the (110) orthorhombic ordered Mg0.5Zn0.5Se surface (#33) was studied in r²SCAN, where its E_surf equals 0.4 J m-2.
Within r²SCAN, trigonal KBa2RuNb2O9 (#164) is found to have a mean atomic volume of 13 A^3/atom.
Within r2SCAN+rVV10, orthorhombic CuAl2SbO6 (#33) is found to have a ΔEf of -2.2 eV atom⁻¹.
Within r²SCAN, CeCoC (P21/c) is found to have a ΔEf of -0.2 eV atom⁻¹.
The (110) surface of ScAsS (Cmcm) was studied in r²SCAN (remark: perhaps lowered by a distortion), where its E_surf equals 0.6 J m-2.
Within r2SCAN+U, orthorhombic GaTi3O6 (#33) is found to have a ΔEf of -2.9 eV atom⁻¹.
Within r²SCAN, monoclinic K8Ag2MoS8 (#13) is found to have a computed band gap of 0.7 eV.
Within r2SCAN+DMFT at 600 K, tetragonal Cu2SiO4 (#141) (double counting: following, bands: r2scan, kelvin: 600) is found to have a proportion of states on the magnetic ions at the poorer edge of the DMFT band gap, defined as 0 if the gap is absent or set by a broad band of 42 %.
Within r²SCAN, triclinic Gd2Cr3S12 (#2) is found to have a bulk modulus B of 52 GPa.
orthorhombic MoGeBi (#40) was studied in r2SCAN+rVV10, where its density equals 9.70 g/cm3, its energy relative to the most stable decomposition products equals 73 meV atom⁻¹, its E_coh equals 4.25 eV atom⁻¹ and its total density of states (TDOS) at EF equals 0.27 per eV per atom.
BaTe2O7 (P2/c) was studied in a fit to the RPA's screening (on r2SCAN's bands), where its inverse screening radius equals 1.39 Å⁻¹.
Within r²SCAN, Rb3Ag4F12 (Im-3m) is found to have a density of 4.82 g/cm3, an energy relative to the most stable decomposition products of 0 meV atom⁻¹, an E_coh of 3.16 eV atom⁻¹ and a total density of states (TDOS) at EF of 0.27 per eV per atom.
Within r²SCAN, the (103) tetragonal Fe2Ni surface (#139) is found to have a work function Φ of 4.8 eV.
Within r²SCAN, orthorhombic Mn2NiSb (#31) is found to have a maximum on-site magnetic moment of 3.73 μ_B, a magnetic polarization J of 0.00 T and a magnitude of the spin polarization at the Fermi level of 0.00 %.
Within r2SCAN+rVV10, Bi2IrTe5 (P-1) is found to have a density of 7.94 g/cm3, an energy relative to the most stable decomposition products of 66 meV atom⁻¹ and an E_coh of 3.38 eV atom⁻¹.
orthorhombic RhVO4 (#65) was studied in r²SCAN, where its density equals 6.01 g/cm3, its energy relative to the most stable decomposition products equals 60 meV atom⁻¹, its E_coh equals 5.38 eV atom⁻¹ and its total density of states (TDOS) at EF equals 0.39 per eV per atom.
YTi2O5 (Pmn21) was studied in r2SCAN+U, where its mean atomic volume equals 13 A^3/atom.
orthorhombic Ca5P3 (#63) was studied in r2SCAN+rVV10, where its mean atomic volume equals 33 A^3/atom.
orthorhombic SrHgNb2O7 (#74) was studied in G0W0 from r2SCAN, before the exciton, where its computed G₀W₀ quasiparticle gap (excitonic effects neglected) equals 3.74 eV.
monoclinic Na2Mg3F8 (#12) was studied in r²SCAN, where its density equals 2.79 g/cm3, its energy relative to the most stable decomposition products equals 40 meV atom⁻¹ and its E_coh equals 4.65 eV atom⁻¹.
triclinic MnCu4C2S2 (#1) was studied in r2SCAN+rVV10, where its maximum on-site magnetic moment equals 4.21 μ_B, its magnetic polarization J equals 0.00 T, its magnitude of the spin polarization at the Fermi level equals 0.00 % and its magnetic energy difference ΔE = E_other − EFM (lowest-energy other order) equals -128 meV per magnetic atom.
orthorhombic VCo3Pd2 (#47) was studied in r²SCAN, where its mean atomic volume equals 13 A^3/atom.
Within r2SCAN+rVV10, orthorhombic Al3CO2 (#44) is found to have a density of 2.82 g/cm3, an energy relative to the most stable decomposition products of 278 meV atom⁻¹ and an E_coh of 5.79 eV atom⁻¹.
K2CuMn2(SeH)Se3 (Aem2) was studied in r²SCAN, where its maximum on-site magnetic moment equals 4.14 μ_B, its magnetic polarization J equals 0.00 T and its magnetic energy difference ΔE = E_other − EFM (lowest-energy other order) equals -117 meV per magnetic atom.
orthorhombic UTi (#51) was studied in GGA-PBEsol, where its shear modulus equals 106.9 GPa and its Young's modulus E equals 257 GPa.
Within r²SCAN, orthorhombic Ta3Pt4C (#63) is found to have a ΔEf of -0.7 eV atom⁻¹.
tetragonal ordered Cd0.5Zn0.5Se (#122) (light: lamp, lifetime: 1, gap: HSE06, bands: semilocal) was studied in HSE06, with r2SCAN's spin-orbit correction, where its computed cell absorber Eg equals 1.75 eV. Experimentally, Cd0.5Zn0.5Se (alloy, F-43m) has a band gap of 2.1 eV (experimental value quoted from Adachi's 2009 compilation).
Within GGA-PBEsol, tetragonal MnIr (#123) is found to have a mean atomic volume of 13 A^3/atom. When MnIr (P4/mmm) is measured, the volume is 13.53 Å³/atom (diffraction).
Within r²SCAN, Ru3Ge2 (Pnma) is found to have a magnetization M of 0.3 Bohr magnetons per atom.
Within r²SCAN, Ca2ScNbO6 (P21/c) is found to have a bulk modulus B of 166 GPa.
trigonal TlNiInI6 (#149) was studied in r2SCAN+U, where its magnetization M equals 0.0 Bohr magnetons per atom.
orthorhombic MgTa2O5 (#63) was studied in r²SCAN, where its computed band gap equals 0.5 eV.